DFT-PBE gives monoclinic YLaN2 (C2/m) a theoretical electronic band gap of 0.2 eV. DFT (r2SCAN) predicts that LiZnC12 (P6/mmm) (-0.8% biaxial strain in the (11-20) plane) has an electronic density of states near the Fermi level (within about 0.4 eV) of 0.127 states/eV per atom. DFT-PBE predicts that tetragonal Sn2Pd2TiZr (P-4m2) (at a pressure of 2 GPa) has a min. optical phonon freq. at Γ (imag. as negative) of 95.16 cm-1. SevenNet-0 (machine-learned potential) gives perovskite ScGdO3 (-0.5% (001) biaxial strain) a strain-induced change in total energy of 0.537 meV per atom and a mean in-plane stress σ_∥ (positive = tensile) of -1.352 GPa. DFT-PBE predicts that cubic GaNi2Ru (Fm-3m) (at a pressure of 8 GPa) has an electronic density of states near the Fermi level (within about 0.2 eV) of 1.390 states/eV per atom, a Fermi-surface average of v_F of 1.584 10⁵ m/s, a spin polarisation near the Fermi level of -45.26 % and a largest on-site spin moment of 0.579 μB. DFT-PBE gives tetragonal Au2BaSe2 (I4/mmm) a min. optical phonon freq. at Γ (imag. as negative) of -62.48 cm-1. DFT-PBE predicts that orthorhombic Sn8AuNi (C222) (uniaxial [001] strain of +4.5%, laterally clamped) has an average nearest-neighbor distance of 2.788 Å, a shortest bond length from Au to its first coordination sphere of 2.974 Å and a distance from gold to the furthest atom in its first coordination sphere of 2.980 Å. MACE-MPA-0 (machine-learned potential) gives monoclinic Pt3MnO8 (C2/m) (+0.75% (001) biaxial strain) an average volume per atom of 11 Å3/atom. DFT-PBEsol predicts that trigonal Zn2SSe (P3m1) has a hole conductivity effective mass (directional harmonic mean) of 0.333 mₑ. In the lab, unstrained Mg3P2 (Ia-3) shows a band gap of 1.6 eV (approximate value). GW (G0W0@LDA) predicts that trigonal Mg3P2 (P-3m1) (+0.5% (0001) biaxial strain) has a theoretical electronic band gap of 1.9 eV. DFT-PBEsol predicts that orthorhombic MoCr3O12 (Pmm2) has a ΔH_f of -1.6 eV per atom. PET-MAD-S 1.6 (machine-learned potential) gives cubic GaAlMo6 (Pm-3) a min. optical phonon freq. at Γ (imag. as negative) of 141.0 cm-1. DFT-PBEsol predicts that tetragonal NiCo2Mo2 (I4/mmm) (+1.5% (110) biaxial strain) has a unit-cell edge length a of 2.591 Å, a c lattice constant of 18.52 Å, a density of 9.850 g/cm3, an average nearest-neighbor distance of 2.486 Å, a shortest bond length from Mo to its first coordination sphere of 2.577 Å and a distance from molybdenum to the furthest atom in its first coordination sphere of 2.626 Å. Stillinger-Weber (force field) predicts that monoclinic HgCd3Te4 (Pm) (uniaxial [010] strain of -1.5%) has an average volume per atom of 34 Å3/atom. DFT-PBE predicts that TiWCoAl5 (P4/mmm) has a ΔH_f of -0.2 eV per atom. CHGNet 0.3.0 (machine-learned potential) gives SnGeSi2O8 (Immm) (+2% uniaxial strain along [100]) an average volume per atom of 10 Å3/atom. DFT-PBEsol predicts that rhombohedral MgSiN2 (R-3m) has an average volume per atom of 8 Å3/atom. When Sn (Fd-3m) is measured, the Debye temperature is 210 K (gray, calorimetric, low-temperature limit). When Sn (I41/amd) is measured, the Vickers hardness is 0.05 GPa, the longitudinal speed of sound is 3.32 km/s (293 K, isotropic solid) and the transverse speed of sound is 1.67 km/s (298 K). PET-OMAD-S (machine-learned potential) gives alpha-Sn (Fd-3m) an empirically estimated Vickers hardness of 2.776 GPa, a v_L (polycrystal) of 3.420 km/s, a transverse acoustic velocity v_T in polycrystalline form of 1.802 km/s and a Θ_D (elastic) of 183.7 K. DFT (r2SCAN) predicts that monoclinic AlSc3Y2N6 (Cm) has a m_e* of 0.27 mₑ. HSE06@PBE gives monoclinic Zn3PbSe2Te2 (Cm) (+1.2% (010) biaxial strain) a theoretical electronic band gap of 1.5 eV. DFT-PBEsol gives rhombohedral SnSiC2 (R3m) a unit-cell edge length a of 3.323 Å, a c lattice constant of 16.38 Å, a density of 5.435 g/cm3 and an average nearest-neighbor distance of 1.951 Å. DFT-PBEsol predicts that tetragonal Zn3CaO4 (I-42m) has an average volume per atom of 13 Å3/atom. DFT-PBEsol gives RbNaMgF4 (P4/mmm) a density of 2.938 g/cm3, an average nearest-neighbor distance of 2.182 Å, a unit-cell edge length a of 4.144 Å, a c lattice constant of 6.872 Å and a mean Na-site bond distance (CN = 4) of 2.072 Å. HSE06@PBE predicts that trigonal MoWSe3Te (P3m1) (uniaxial [1-100] strain of -1.5%) has a theoretical lowest direct bandgap of 1.347 eV. DFT-PBE gives orthorhombic Ti2PbBaO6 (Imm2) (-0.5% (001) biaxial strain) a unit-cell edge length a of 5.723 Å, a b lattice parameter of 7.829 Å, a c lattice constant of 5.884 Å, a density of 6.755 g/cm3, an average nearest-neighbor distance of 2.016 Å and a shortest bond length from Ti to its first coordination sphere of 1.836 Å. DFT-PBEsol gives cubic AlCuIr (F-43m) a ΔH_f of 0.1 eV per atom. Experimentally, TiO2 (I41/amd) has an electron mass of 1 m_e (anatase, single crystal). AM05 gives anatase TiO2 (I41/amd) a m_e* of 0.56 mₑ. In the lab, unstrained MnS (Fm-3m) shows a density of 4 g/cm³. DFT-PBE gives MnS (P63/mmc) (-3.6% uniaxial strain along [0001]) a unit-cell edge length a of 3.574 Å, a c lattice constant of 5.717 Å, a density of 4.568 g/cm3, an average nearest-neighbor distance of 2.510 Å, a shortest bond length from Mn to its first coordination sphere of 2.510 Å and a distance from manganese to the furthest atom in its first coordination sphere of 2.510 Å. DFT (r2SCAN) gives trigonal VNb4TiN6 (P3m1) an electronic density of states near the Fermi level (within about 0.4 eV) of 0.527 states/eV per atom. DFT-PBEsol gives HoNiSb (F-43m) a net spin moment of 1.3 μ_B/atom. DFT (r2SCAN) gives hexagonal VCu2N2Br (P-6m2) an electronic density of states near the Fermi level (within about 0.2 eV) of 0.427 states/eV per atom, a spin polarisation near the Fermi level of 7.12 % and a largest on-site spin moment of 0.833 μB. As measured, In2S3 (R-3c) has a volume of 21.83 Å³/atom (diffraction). DFT-PBE gives epsilon-In2S3 an average volume per atom of 23 Å3/atom.